Computed values

With DFT (PBEsol), we obtain for PdTl<sub>2</sub>F<sub>6</sub> in P-3m1 a lowest optical phonon at the zone centre (negative if imaginary) of 37.90 cm⁻¹. With DFT (PBEsol), we obtain for LiIr<sub>2</sub>CuO<sub>6</sub> in R3 (keeping the LiIr<sub>2</sub>AgO<sub>6</sub> lattice) a density of states within about 0.2 eV of the Fermi level of 0.679 states/eV per atom. Calculations on Ca<sub>5</sub>Bi<sub>2</sub>O<sub>2</sub> in P4/mmm with DFT-LDA (remark: doubtful: it includes the strain energy of another functional's geometry) yield a formation energy of -1.99 eV per atom. Calculations on LaMnSi in P4/nmm with BLYP yield a magnetic moment of 0.59 μB per atom. As measured, LaMnSi (P4/nmm) has a saturation moment per atom of 0.08 μB (PbFCl type). Calculations on In<sub>4</sub>GaAlAs<sub>6</sub> in Cm (biaxially strained by -1.6% in the (001) plane) with DFT (PBEsol) yield a volume of 25.8 Å³ per atom. With WC, we obtain for CrMn<sub>3</sub> in Pm-3m a density of states within about 0.2 eV of the Fermi level of 1.299 states/eV per atom and a mean Fermi velocity of 4.008 10⁵ m/s. Calculations on Cd2ZnS2Se in I4mm with r2SCAN meta-GGA yield a lattice constant a of 3.869 Å, a lattice constant c of 16.11 Å, a density of 5.968 g/cm³ and a mean distance to the nearest neighbour of 2.574 Å. Calculations on Cr<sub>2</sub>BiTe<sub>6</sub> in P-31m (antiferromagnetic order between adjacent (0001) planes) with r2SCAN meta-GGA yield a magnetic moment of 0.00 μB per atom. Calculations on Cu2Ni3Sn2 in C2/m with HSE06 hybrid DFT yield a calculated band gap of 0.00 eV. Calculations on Ga<sub>2</sub>PAs in Cm (biaxially strained by +2% in the (010) plane) with DFT-LDA yield an energy relative to the unstrained cell of 9.118 meV/atom and a mean in-plane stress, positive in tension of 3.381 GPa. Calculations on IrGe in Pnma with SOGGA yield a volume of 15.2 Å³ per atom. Experiment gives it a volume of 15.37 Å³/atom (diffraction). Calculations on UCu<sub>2</sub>Si<sub>2</sub> in I4/mmm with optB88-vdW yield a volume of 15.9 Å³ per atom. In experiments on it, the volume is 15.75 Å³/atom (diffraction).